- CSi3 [P3m1, trigonal]: DFT (PBEsol) cell volume per atom 14.5 Å^3/atom
- NbBGe2 [R3m, rhombohedral]: DFT (PBEsol) ρ 6.870 g cm⁻³, average nearest-neighbor distance 2.372 Å, unit-cell parameter a 3.192 Å, c-axis length 20.46 Å, mean bond length between the Nb site and its 3 nearest neighbours 2.276 Å
- hafnium titanate [P2/c, monoclinic], (001) biaxial strain, ε = +1.6%: DFT (PBE) computed VBM–CBM gap 3.12 eV [experiment: HfTiO4 (orthorhombic, Pbcn): optical gap = 3.42 eV (film, as deposited, indirect allowed transition, XPS Hf:Ti 0.48:0.52, optical absorption)]
- CdHgTe2 [R3m, rhombohedral]: rSCAN computed VBM–CBM gap 0.21 eV
- SrNbO3 [Imma, orthorhombic]: AM05 (remark: doubtful: it includes the strain energy of another functional's geometry) energy relative to the Pm-3m phase -5.56 meV/atom
- MgCdZn2S4 [P3m1, trigonal], (0001) biaxial strain, ε = -1.5%: mBJ orientationally averaged effective hole mass (harmonic average) 0.782 m₀
- AlCu [P-6m2, hexagonal], +1% axial strain in the [1-100] direction: EAM (force field) (remark: without LO-TO splitting) highest optical phonon frequency at Γ 305 1/cm
- HfZr2NbO8 [P-4m2, tetragonal], (001) biaxial strain, ε = +1.5%: PET-OMAD-S (machine-learned potential) E_strain 8.736 meV/atom, mean in-plane normal stress in the tension-positive convention 8.352 GPa
- GaIn5N6 [P3m1, trigonal], +2.4% axial strain in the [0001] direction: DFT (PBEsol) E_strain 5.296 meV/atom, uniaxial stress (tension positive) 4.967 GPa
- zirconium diselenide [P42/nmc, tetragonal]: GW (G0W0@PBE) computed lowest direct bandgap 1.081 eV [experiment: ZrSe2 (P-3m1): smallest direct gap = 1.61 eV]
- 1T-hafnium disulfide: PBE+D3(BJ) VRH shear modulus G 28.33 GPa, Young's modulus (Voigt–Reuss–Hill average) 68.47 GPa, C11 144.2 GPa, C12 26.03 GPa, C13 8.00 GPa
- Sn4SSeTe2 [Pm, monoclinic]: DFT-LDA orientationally averaged effective hole mass (harmonic average) 0.178 m₀
- boron subphosphide [R-3m, rhombohedral], (10-10) biaxial strain, ε = +1%: CHGNet 0.3.0 (machine-learned potential) E_strain 1.095 meV/atom, mean in-plane normal stress in the tension-positive convention 1.997 GPa
- rock-salt indium nitride [Fm-3m, cubic]: DFT-LDA VRH shear modulus G 109.3 GPa, Young's modulus (Voigt–Reuss–Hill average) 274.9 GPa, C11 304.5 GPa, C12 130.5 GPa, C44 127.4 GPa
- CsH2PO4 [P21/m], +2.25% shear strain between [001] and [010]: LAK CBM effective mass 0.46 m₀
- GeSi2N4 [Pm, monoclinic]: DFT (PBE) computed VBM–CBM gap 3.90 eV
- ZrTiSi2 [Pmn21, orthorhombic], under biaxial strain of +1% in the (001) plane, other dimensions fixed: RPBE mean density of states in a window of roughly ±0.2 eV centred on EF 0.302 states/eV per atom
- KBiSn2O6 [Amm2, orthorhombic], P = 8 GPa: GLLB-SC computed lowest direct bandgap 5.131 eV
- MoIrSi [F-43m, cubic]: DFT (PBEsol) unit-cell parameter a 5.803 Å, ρ 10.75 g cm⁻³, average nearest-neighbor distance 2.513 Å
- MgAl [Fd-3m]: rSCAN cell volume per atom 19.0 Å^3/atom
- AlMoN2 [P-3m1, trigonal], P = 3 GPa: DFT (PBEsol) unit-cell parameter a 2.814 Å, c-axis length 5.258 Å, ρ 6.954 g cm⁻³, average nearest-neighbor distance 2.047 Å, shortest Mo nearest-neighbour distance 2.184 Å, maximum distance from Mo to its first-shell neighbors 2.184 Å
- AgCu3O2 [R-3m, rhombohedral]: vdW-DF-cx formation energy from the elements -0.35 eV atom⁻¹
- Al2AsSb [R3m], +1% biaxial strain in the (11-20) plane: DFT (PBE) lowest Γ-point phonon frequency excluding acoustic modes (imaginary reported as negative) 60.93 1/cm
- AuAg2Cu2In7 [P2]: r2SCAN+D3(BJ) computed VBM–CBM gap 0.00 eV
- Ge5HfN8 [Pm, monoclinic]: vdW-DF-C09 formation energy from the elements -0.49 eV atom⁻¹
- YInB2N4 [Cm, monoclinic], P = 10 GPa: MACE-MPA-0 (machine-learned potential) (remark: without LO-TO splitting) highest optical phonon frequency at Γ 1294 1/cm
- HfTi3O8 [P2/m, monoclinic], under biaxial strain of -1.5% in the (100) plane, other dimensions fixed: DFT-LDA (remark: doubtful) CBM effective mass 0.88 m₀
- SnGe5N8 [Pm, monoclinic], (001) biaxial strain, ε = -3.6%: HSEsol computed VBM–CBM gap 3.09 eV
- TiMn6Al3As3 [P-6m2, hexagonal]: DFT-LDA mean density of states in a window of roughly ±0.4 eV centred on EF 0.807 states/eV per atom, spin polarization near the Fermi level 16.35 %, max. atomic spin moment ms 1.886 μ_B
- Al3Sn [Pm-3n, cubic]: DFT (PBEsol) lowest Γ-point phonon frequency excluding acoustic modes (imaginary reported as negative) -39.78 1/cm
- TiGeO4 [P-4m2, tetragonal]: DFT (PBE) computed lowest direct bandgap 1.915 eV
- Pb2BiTaO6 [Fm-3m, cubic]: r2SCAN meta-GGA (remark: doubtful: it includes the strain energy of another functional's geometry) formation energy from the elements -1.80 eV atom⁻¹